crystal, space group, system, method, result, measured
strontium diazide, "R-3m, No. 166", -, "r²SCAN, of the electrons alone, at long wavelengths", optical index n 1.656; birefringence 0.526, -
MgRh4Al3, "P4/mmm, No. 123", -, DFT-r2SCAN, E_f -1.06 eV/atom, -
DySCl, "Pmmn, No. 59", temperature: 300, r²SCAN+rVV10, "largest principal value of the lattice thermal conductivity tensor at room temperature from r²SCAN with van der Waals interactions 6.9 W/m·K; κ_L (avg., isotopically pure, 300 K, r2SCAN-BTE) 4.72 W/m·K; proportion of heat-carrying phonon scattering due to four-phonon interactions in an r2SCAN BTE calculation at room temperature 21 %; Λ_50 at room temperature (phonon BTE, r2SCAN) 25.0 nm", -
BaMgAs2O7, "P-1, No. 2", -, r²SCAN+rVV10, average volume per atom 13.2 Å3/atom, -
cuprous mercuric iodide, "I-4, No. 82", -, DFT-HSE06, calculated direct band gap 1.74 eV, "Cu2HgI4 (I-42m): band gap 1.96 eV (film, optical measurement)"
NaSrAu4, F-43m, -, DFT-PBEsol, ω_ln 7.8 meV; electron–phonon coupling constant times mean square phonon energy 29 meV², -
ordered GaSe0.75S0.25, "Pm, No. 6", -, vdW-DF-cx, E_f -0.57 eV/atom, -
K2TlCl3, P4/mmm, -, "a learned potential, harmonic, on a structure that the potential relaxed and DFT didn't", "lowest zone-center optical phonon frequency (MLIP, imaginary shown as negative) 23 cm^-1; ML-potential frequency of the top Gamma-point phonon excluding the LO shift 196 cm^-1; lowest phonon frequency at cell-doubling wavevectors from a machine-learning potential (negative if imaginary) 9 cm^-1; largest imaginary phonon frequency from a machine-learning potential (given as negative, 0 if none) 0 cm^-1; MLIP maximum phonon frequency 207 cm^-1; average vibrational frequency calculated with a machine-learned force field 105 cm^-1", -